We ran DFT (PBEsol) on Mg$_{4}$SeTe$_{3}$ in P-4m2, no. 115 and found that its computed smallest valence-to-conduction band gap at the same k-point is 2.104 eV.
We ran DFT (PBE) on GaHgSe$_{2}$ in I-42m, no. 121 and found that its computed smallest valence-to-conduction band gap at the same k-point is 0.683 eV.
We ran HSE06@PBE on cesium hexafluorosilicate in Fm-3m, no. 225 (pressurized to 10 GPa) and found that its computed smallest valence-to-conduction band gap at the same k-point is 10.54 eV.
We ran DFT (PBE) on Zr$_{3}$HfO$_{8}$ in Pmm2, no. 25 (ε$_{biax}$ = +1.6% in the (100) plane) and found that its computed smallest valence-to-conduction band gap at the same k-point is 4.185 eV.
When wurtzite cadmium sulfide in P6$_{3}$mc, no. 186 is calculated with HSE06@PBE, the computed smallest valence-to-conduction band gap at the same k-point is 2.112 eV. In experiments on it, the band gap is 2.42 eV (bulk).
When lanthanum lutetium oxide in P3m1, no. 156 is calculated with WC, the computed smallest valence-to-conduction band gap at the same k-point is 4.330 eV. As measured, LaLuO3 (perovskite, Pnma) has an optical gap of 5.6 eV.
When Bi2ScAlO6 in P-6m2 is calculated with hybrid DFT (HSE06), the computed smallest valence-to-conduction band gap at the same k-point is 2.739 eV.
When MoWO$_{6}$ in P4mm, no. 99 (-1.5% biaxial strain parallel to (001), zero out-of-plane strain) is calculated with DFT (LDA) (remark: doubtful: the gap is so narrow that the bands may be crossed or inverted), the computed smallest valence-to-conduction band gap at the same k-point is 0.109 eV.
We ran HSEsol on hexagonal lanthanum oxide and found that its computed smallest valence-to-conduction band gap at the same k-point is 5.408 eV. Measurements on La2O3 (C-form, Ia-3) find an optical gap of 5.6 eV (film, onset of strong absorption, UV absorption edge).
When Ba2OI2 in Cmmm (+2% uniaxial strain along [010], other dimensions held) is calculated with AM05, the computed smallest valence-to-conduction band gap at the same k-point is 2.538 eV.
We ran DFT (r2SCAN) on ZnCd$_{7}$Se$_{8}$ in P3m1, no. 156 ([11-20], [0001] shear strain component = +2.4%) and found that its computed smallest valence-to-conduction band gap at the same k-point is 1.081 eV.
We ran WC on a sheet of Bi2Se2Te (-1.6% biaxial strain in its plane) and found that its computed smallest valence-to-conduction band gap at the same k-point is 1.305 eV.
When GaSc$_{4}$N$_{5}$ in R-3m, no. 166 is calculated with DFT (PBEsol), the computed smallest valence-to-conduction band gap at the same k-point is 1.307 eV.
We ran HSEsol on SnO2 in Fd-3m and found that its computed smallest valence-to-conduction band gap at the same k-point is 3.091 eV. As measured, SnO2 (P42/mnm) has an optical gap of 3.63 eV (powder, diffuse reflectance).
We ran DFT (r2SCAN) on HgZnS2 in P3m1 (at 3 GPa) and found that its computed smallest valence-to-conduction band gap at the same k-point is 0.704 eV.
When cubic BAs in F-43m (-2.4% biaxial strain in the (001) plane, other dimensions held) is calculated with GFN1-xTB (tight binding), the computed smallest valence-to-conduction band gap at the same k-point is 3.524 eV. When unstrained BAs (F-43m) is measured, the smallest direct gap is 4.12 eV (298 K, ellipsometry).